First-principles data

r2SCAN run on ZnS2O7 in C2 finished: mass density = 2.70 g/cc, energy relative to the most stable decomposition products = 56 meV/atom, E_coh per atom = 4.11 eV/atom
r²SCAN+U run on Li7Fe6O13 in R-3 finished: volume per atom = 9 Å^3/atom
PBE run on FeBe2H6 in Fm-3m finished: formation energy = 0.1 eV/atom
HSE06 run on Bi3O4I in C2/c finished: calculated bandgap = 3.3 eV
r²SCAN+U run on K2CoO3 in C2/m finished: mass density = 3.01 g/cc, energy relative to the most stable decomposition products = 52 meV/atom
PBE run on ZrBr in P3m1 finished: volume per atom = 28 Å^3/atom; vs expt.: ZrBr (R-3m): volume = 24.86 Å³/atom (diffraction)
HSE06 run on Cu6SnWS8 in P-4m2 finished: calculated Eg^dir = 0.61 eV
HSE06 run on AgCdGaSe3 in C222_1 finished: calculated bandgap = 1.4 eV
r²SCAN+rVV10 run on Cs2Mn2VS4 in Ibam finished: magnetization M = 0.0 μ_B/atom
r2SCAN run on lithium orthothiostannate in I4_1 finished: volume per atom = 22 Å^3/atom
PBE run on La2(CO3)3 in Amm2 finished: formation energy = -2.3 eV/atom; vs expt.: La2(CO3)3 (phase not stated): formation enthalpy = -750.9 kcal/mol (298 K)
r2SCAN run on WRe2B in Cmcm finished: bulk modulus B = 378 GPa
r2SCAN run on Ac3Pt4Ge4 in Immm finished: magnetization M = 0.0 μ_B/atom
r2SCAN run on Ba2AuAs in Cmcm finished: magnetization M = 0.0 μ_B/atom
PBE run on CeOs3B2 in P6/mmm finished: calculated bandgap = 0.0 eV
r²SCAN+U run on Co3(PO4)2(OH)2 in P-1 finished: volume per atom = 10 Å^3/atom
r2SCAN run on MoAuAl in P4122 finished: G-modulus = 32 GPa, E-modulus = 90 GPa
r2SCAN run on Ag5Fe3Ga2S10 in Pm finished: calculated Eg^dir = 0.70 eV
r²SCAN+rVV10 run on ordered Cs0.2Na0.8Cl in Pmmn finished: mass density = 2.66 g/cc, energy relative to the most stable decomposition products = 58 meV/atom, E_coh per atom = 3.31 eV/atom
r²SCAN+U run on AgCoF3 in Imma finished: largest local moment = 2.63 Bohr magnetons, magnetization = 0.00 T, FM stabilisation energy against the most favourable competing order = -36 meV per magnetic atom
spin-polarised G0W0@HSE06 run on Co2F3 in R-3c, start: HSE06 finished: energy of the lowest unoccupied d state relative to the CBM (G0W0 on HSE06) = 1.50 eV
r2SCAN run on CaMn4Zn4Ge4 in Imm2 finished: magnetization M = 0.0 μ_B/atom
r²SCAN+rVV10 run on Zr2TiI6 in P-1 finished: magnetization M = 0.0 μ_B/atom
r2SCAN run on NaTcO(AsO4) in Pnma finished: volume per atom = 13 Å^3/atom